Task: estimate the GFN1-xTB (tight binding) result for WMo3Se8 (P-6m2) (remark: doubtful: it relaxed to a cell whose proportions differ from the given one's by over 8%).
Answer: calculated band gap 0.98 eV

Q: What does HSE06 give for ordered Sn0.125Ge0.125Si0.75 (Pm, #6) ([100]–[001] shear strain: +2.25%)?
A: The calculated band gap is 0.45 eV.

Q: What does rVV10 give for In2ZnCl4 (C2/m, #12)?
A: The calculated band gap is 2.53 eV.

Task: estimate the HSE12s result for ThSiSe (I4/mmm, #139) ([110]–[001] shear strain: +3%).
Answer: calculated band gap 0.00 eV

Q: What does TPSSh give for Au2N2C2SO (Pm, #6) (+2% equibiaxial strain in (001))?
A: The calculated band gap is 2.72 eV.

Task: estimate the PBEsol result for GaPd2Sr (R-3m, #166).
Answer: calculated band gap 0.00 eV

Task: estimate the DD-PBE0 result for zinc-blende ZnS (F-43m).
Answer: calculated band gap 3.39 eV
In experiments on it, the band gap is 3.8 eV (sphalerite, p-type).

Task: estimate the HISS result for InCaSiH (P3m1, #156).
Answer: calculated band gap 1.03 eV

Q: What does HSE06 give for wurtz-stannite CdAg2SiS4 (+1.6% equibiaxial strain in (010))?
A: The calculated band gap is 2.16 eV.
In the lab, unstrained CdAg2SiS4 (Pmn21) shows a band gap of 2.56 eV (powder, diffuse reflectance).

Q: What does HSE06 give for Ca2SiSe2S2 (Cc, #9)?
A: The calculated band gap is 3.80 eV.

Task: estimate the rVV10 result for BrCl (Cmcm, #63) (-1% equibiaxial strain in (100)) (remark: doubtful: it relaxed to a cell whose proportions differ from the given one's by over 8%).
Answer: calculated band gap 1.53 eV

Task: estimate the sX-LDA result for Sc2Se2Te (R-3m, #166).
Answer: calculated band gap 1.57 eV

Task: estimate the MS-PBEl result for PtS (P4_2/m, #84).
Answer: calculated band gap 0.29 eV
In the lab, PtS (P42/mmc) shows a band gap of 1.4 eV (powder, diffuse reflectance).

Q: What does GW (G0W0@PBEsol) give for Ta3Tl (P4/mmm) (at 4.5 GPa)?
A: The calculated band gap is 0.00 eV.

Q: What does HSE06 give for ordered Cd0.25Hg0.25Zn0.5S (Cm, #8) (uniaxial strain ε = -0.75% along [010])?
A: The calculated band gap is 2.01 eV.

Task: estimate the r2SCAN+D3(BJ) result for InSbTe3 (Cm, #8) (remark: doubtful: the gap is so narrow that the bands may be crossed or inverted).
Answer: calculated band gap 0.13 eV